Simulation summary

| formula | space group | system | theory | volume [Å3/atom] | measured |
|---|---|---|---|---|---|
| WSiC2 | R3m, rhombohedral | - | r2SCAN | 11.6 | - |
| O3-NaRhO2 | R-3m, rhombohedral | - | PET-OMAD-S (machine-learned potential) | 10.7 | volume = 10.75 Å³/atom (diffraction) |
| rocksalt PbSe | - | - | LDA | 27.5 | volume = 28.67 Å³/atom (298 K, diffraction) |
| W | - | - | PBE | 16.1 | volume = 15.85 Å³/atom (298 K, diffraction) |
| indium phosphide InP | - | - | PBE | 26.4 | volume = 25.27 Å³/atom (diffraction) |
| Co2ZrSi2 | I4/mmm | at 15 GPa | PBEsol | 12.3 | - |
| δ-TiH2 | - | at 4.5 GPa | PBEsol | 6.8 | TiH2 (Fm-3m) at ambient pressure: volume = 7.25 Å³/atom (diffraction) |
| ordered Sc0.5Al0.5N | P-4m2, tetragonal | -2.4% biaxial strain in the (001) plane | PBEsol | 12.0 | - |
| LiMg2P2 | I4/mmm | - | PBEsol | 19.3 | - |
| TiAgAl2 intermetallic | I-4m2, tetragonal | - | r2SCAN | 16.2 | - |
| beta-GaN | - | - | PBE+D3(BJ) | 11.9 | GaN (P63mc): volume = 11.52 Å³/atom (diffraction) |
| ordered Sn0.5Si0.5O2 | I-4, tetragonal | - | PBEsol | 17.9 | - |
| delafossite ScCuO2 | R-3m, rhombohedral | at 2.5 GPa | PBEsol | 12.4 | ScCuO2 (R-3m) at ambient pressure: volume = 12.75 Å³/atom (diffraction) |
| NaCl-type CaS | - | -2% uniaxial strain along [001] | PBE+D4 | 22.4 | unstrained CaS (Fm-3m): volume = 23.03 Å³/atom (diffraction) |
| Al4P3As | P-4m2 | - | PBE | 21.6 | - |
| ordered Mg0.5Zn0.5Te | R3m, rhombohedral | - | PET-OMAD-S (machine-learned potential) | 30.6 | - |